DFT results

At the mTASK level, Pb2SnBr6 in R-3m (1 GPa) shows a calculated smallest direct gap of 3.704 eV.

At the PET-OMat-S (machine-learned potential) level, B2PSb in C2/m shows a lowest optical phonon at the zone centre (negative if imaginary) of -154.5 cm⁻¹.

Experimentally, Si (Fd-3m) at ambient pressure has a volume of 20.02 Å³/atom (diffraction). According to PBEsol, elemental silicon (Si) in P2_1/m (2 GPa) has a volume of 20.1 Å³/atom.

According to MS-PBEl, Ni2SnSb in R-3m has an energy of formation of 0.02 eV/atom.

At the MACE-MPA-0 (machine-learned potential) level, AlSb3Nb4O16 in P1 shows a lowest optical phonon at the zone centre (negative if imaginary) of 44.97 cm⁻¹.

At the PBEsol level, Ca3Hg2P4 in C2/m (on the lattice of Ca3Zn2P4) (remark: doubtful: differences from other cells or methods may come from unequal k-meshes, smearings or other settings) shows a lowest optical phonon at the zone centre (negative if imaginary) of 60.10 cm⁻¹.

According to HSE06, VIrGa in P-62m has a volume of 13.8 Å³/atom.

According to MACE-MPA-0+D3(BJ) (machine-learned potential), SnPbAuI7 in P1 has an energy of formation of -0.68 eV/atom.

At the PET-OMat-S+D3(BJ) (machine-learned potential) level, Cd3Hg2Te5 in Imm2 shows a volume of 34.9 Å³/atom.

According to HSE06, Y2Si3 in Fdd2 (remark: doubtful: it includes the strain energy of another functional's geometry) has an energy of formation of -0.66 eV/atom.

At the HSEsol+SOC level, Ti2W in Cmcm shows a volume of 16.0 Å³/atom.

According to r2SCAN, PbSn4SeTe4 in I4mm (remark: doubtful: the gap is so narrow that the bands may be inverted) has a mean electron mass of 0.20 m_e.

According to GFN1-xTB (tight binding), Pb4SSe2Te in P2/m (+0.8% biaxial strain in the (001) plane) has a lowest optical phonon at the zone centre (negative if imaginary) of -83.15 cm⁻¹.

According to PET-OMat-S (machine-learned potential), Mg2STe in P3m1 (-2% uniaxial strain parallel to [0001]) (remark: without LO-TO splitting) has a top optical phonon of 366 cm-1.

According to PBEsol, TiGeO4 in Cmmm (-0.75% uniaxial strain parallel to [001]) has a volume of 9.9 Å³/atom.

At the r2SCAN level, Mn2Co3Al in Cmmm (+2.25% biaxial (100) strain at constant perpendicular cell length) shows a mean distance to the nearest neighbour of 2.473 Å, a shortest distance from Al to its first shell of neighbours of 2.473 Å and a longest distance from Al to its first shell of neighbours of 2.919 Å.

At the HISS level, zinc orthosilicate (Zn2SiO4) in Imma (remark: without LO-TO splitting) shows a top optical phonon of 800 cm-1.

According to PET-MAD-S 1.6 (machine-learned potential), Cd2GeSiAs4 in I-4 has a volume of 24.6 Å³/atom.

According to HSE12s, CaLu2AlO in P4/mmm has a volume of 20.4 Å³/atom.

According to LDA+U, MgZn4STe4 in I-4 has a volume of 25.7 Å³/atom.

At the LDA level, MnRhPtAl in F-43m (in the MnCoPtAl lattice) shows a net moment of 1.08 μB/atom.

At the Stillinger-Weber (force field) level, Cd8S6SeTe in R3m shows a volume of 26.2 Å³/atom.

At the r²SCAN+rVV10 level, Cu2CdSiTe3Se in Cm shows a calculated band gap of 0.64 eV.

At the PET-OMat-S (machine-learned potential) level, D022-MgAl3 shows a volume of 17.8 Å³/atom.

At the mBEEF level, hcp Au in P63/mmc shows a density of states within about 0.4 eV of the Fermi level of 0.310 states/eV per atom.

At the r2SCAN level, Ti2RuSi2 in Immm (+1.6% biaxial strain parallel to (001)) shows a volume of 15.0 Å³/atom.

At the RPA@r²SCAN level, L10 InMg shows an energy of formation of -0.10 eV/atom.

According to HSE06, ZrVPb in I4/mmm (in the ZrVSb lattice) has a density of states within about 0.2 eV of the Fermi level of 0.493 states/eV per atom.

According to HSE06, Gd5YAg4Al2 in I4/mmm has an energy of formation of -0.32 eV/atom.

According to PET-OMat-S (machine-learned potential), FeNi5Zn2C2 in I4/mmm has a shear modulus (Hill average) of 76.90 GPa, a Young's modulus (Hill average) of 204.5 GPa, a highest zone-centre vibration of the computed cell of 795.3 cm⁻¹, an energy of mixing from Fe3ZnC and Ni3ZnC in the Pm-3m structure of -2.327 meV/atom, a Poisson's ratio (Hill average) of 0.330 and a longitudinal speed of sound in a polycrystal of 6.183 km/s.

According to OFR2, BaHN in I4mm has a mean electron mass of 0.45 m_e.

At the optB88-vdW level, VMoIr6 in Fm-3m (remark: doubtful: it includes the strain energy of another functional's geometry) shows an energy of formation of -0.38 eV/atom.